Calculated properties

Within r2SCAN meta-GGA, the Co-Pd-Pt compound CoPd2Pt2 (R-3m, rhombohedral) is found to have a largest site-resolved magnetic moment of 2.23 μ_B, a saturation magnetic polarisation Js of 0.57 T, a magnitude of the spin polarization at the Fermi level of 57 % and a min(E_non-FM) − EFM of 20 meV per magnetic atom.
NaBa3CaB3N6 (R-3m) was studied in an estimate of Ce³⁺'s light (PBEsol ΔSCF and a learned potential's force constants, scaled to measurement), where its estimated Ce³⁺ 5d–4f photoluminescence (PL) energy equals 2.01 eV.
Within r²SCAN+rVV10, SnSi4 (I41/a) is found to have a density of 3.41 g/cm^3, an E_hull (compound itself excluded from the hull) of 68 meV atom⁻¹ and a cohesive energy per atom of 4.48 eV/atom.
A (110) slab of neodymium aluminum oxide NdAlO3 (Cmcm, orthorhombic) was studied in r2SCAN meta-GGA, where its specific surface energy equals 1.27 J/m^2.
Dy2SiO5 (C2/c, monoclinic) was studied in r2SCAN meta-GGA, where its shear modulus of elasticity equals 59 GPa and its Young's modulus equals 151 GPa.
The (001) surface of D022 VPt3 (I4/mmm) was studied in r2SCAN meta-GGA, where its specific surface energy equals 2.02 J/m^2.
Within r2SCAN meta-GGA, the Eu-Co compound EuCo5 (P6/mmm, hexagonal) is found to have a net spin moment of 0.26 μB/atom.
Within r2SCAN meta-GGA, the K-Ba-Fe-Co compound KBaFe3Co3 (Amm2, orthorhombic) is found to have a largest site-resolved magnetic moment of 2.90 μ_B, a saturation magnetic polarisation Js of 0.00 T, a magnitude of the spin polarization at the Fermi level of 0.00 % and a min(E_non-FM) − EFM of -4 meV per magnetic atom.
the Y-Pd-Au compound YPdAu (I4mm, tetragonal) was studied in r2SCAN meta-GGA, where its net spin moment equals 0.00 μB/atom.
Within r²SCAN+rVV10, GaCr8Te16 (P-4m2) is found to have a volume per atom of 26.8 Å³ per atom.
A (010) slab of copper hafnium tantalum oxide Cu3HfTa3O12 (P2/c, monoclinic) was studied in r2SCAN meta-GGA, where its specific surface energy equals 1.13 J/m^2.
Within r²SCAN+rVV10, the (010) surface of YTa3W2MoS12 (P21/m) is found to have an E_vac − E_VBM of 3.28 eV.
NbO5As (Pnma, orthorhombic) was studied in r2SCAN meta-GGA, where its calculated direct band gap equals 2.96 eV.
Within r2SCAN meta-GGA, a (100)-oriented La4Si2PO8Cl surface (P21/m, monoclinic) is found to have a depth of the valence band maximum below the vacuum level in semilocal DFT of 4.17 eV and a CBM depth below vacuum (semi-local functional) of 1.77 eV.
TaO5P (Cmcm, orthorhombic) was studied in r2SCAN meta-GGA, where its density equals 4.67 g/cm^3, its E_hull (compound itself excluded from the hull) equals -176 meV atom⁻¹ and its cohesive energy per atom equals 6.43 eV/atom.
Within r2SCAN meta-GGA, a (11-23)-oriented AlCaNaTeO6 surface (R3, rhombohedral) is found to have a specific surface energy of 1.42 J/m^2.
Within r2SCAN meta-GGA, Sn3BN3 (P63/m, hexagonal) is found to have a bulk elastic modulus of 61 GPa.
TiHf17O19N11 (Cm, monoclinic) was studied in r2SCAN meta-GGA, where its formation enthalpy equals -3.02 eV/atom.
Within the study of doping limits (r²SCAN, against HSE06's band edges), the barium platinum oxide Ba3PtO4 (P-1, triclinic) is found to have an EC − EF at the n-type doping limit of 0.70 eV.
In experiments on Li2O (fluorite type, Fm-3m), the formation enthalpy is -142.4 kcal/mol (298 K). Li2O (Pnma) was studied in r2SCAN meta-GGA, where its formation enthalpy equals -1.89 eV/atom.
Within r²SCAN+rVV10, the (100) surface of BaSrGaSbO6 (F-43m) (against: water) (remark: from the mean of two faces 2.4 eV apart; about 1.9 eV more on a face of like energy) is found to have a depth of the valence band maximum below the vacuum level in semilocal DFT of 5.18 eV and a CBM depth below vacuum (semi-local functional) of 3.56 eV.
the gadolinium gallium oxide Gd12Ga4O23 (Pm, monoclinic) was studied in r2SCAN meta-GGA, where its shear modulus of elasticity equals 59 GPa and its Young's modulus equals 156 GPa.
Within r²SCANh, WNb7IrTi7La8O48 (P1, triclinic) is found to have a volume per atom of 12.6 Å³ per atom.
The (10-11) surface of Hg3CdSn4(BO3)8 (R-3) was studied in band alignment in G0W0 (on r²SCAN's bands) (remark: about 1.4 eV less on a face of like energy), where its ionization energy (G0W0) equals 9.10 eV and its EA (G0W0, most stable surface) equals 4.63 eV.
A (111) slab of Gd-In compound Gd3In5 (Cmcm, orthorhombic) was studied in r2SCAN meta-GGA, where its specific surface energy equals 0.90 J/m^2.
Within r2SCAN meta-GGA, a (0001) slab of Ni-Cu-Zn-Sn compound Ni2Cu2Zn3Sn (P63/mmc, hexagonal) (remark: on (0001), with the saddle 0.19 eV below the gas) is found to have a kinetic barrier to dissociative adsorption of H2 gas with the r2SCAN meta-GGA of 0 eV.
the sodium gold zirconium oxide NaAu3Zr2O6 (C2/m, monoclinic) was studied in HSE06 hybrid DFT, where its calculated direct band gap equals 3.03 eV and its calculated Eg (with SOC) equals 2.81 eV.
the yttrium copper scandium telluride YCu2ScTe4 (P2/m, monoclinic) (nonmagnetic calculation) was studied in HSEsol, where its calculated direct band gap equals 1.16 eV and its density equals 6.02 g/cm^3.
Within r2SCAN meta-GGA, RbYP4O12 (P21/c) is found to have a volume per atom of 13.4 Å³ per atom.
Zn4PoTe2Se (I-4, tetragonal) was studied in HSE06+D3, where its calculated direct band gap equals 1.83 eV, its calculated Eg (with SOC) equals 1.35 eV, its density equals 6.23 g/cm^3 and its E_hull (compound itself excluded from the hull) equals 17 meV atom⁻¹.
the iridium oxide Ir3O7 (P21/c, monoclinic) was studied in r2SCAN meta-GGA, where its bulk elastic modulus equals 206 GPa.
Ir2Si3Se3 (R-3) was studied in HSE06 hybrid DFT, where its calculated direct band gap equals 2.01 eV and its calculated Eg (with SOC) equals 1.65 eV.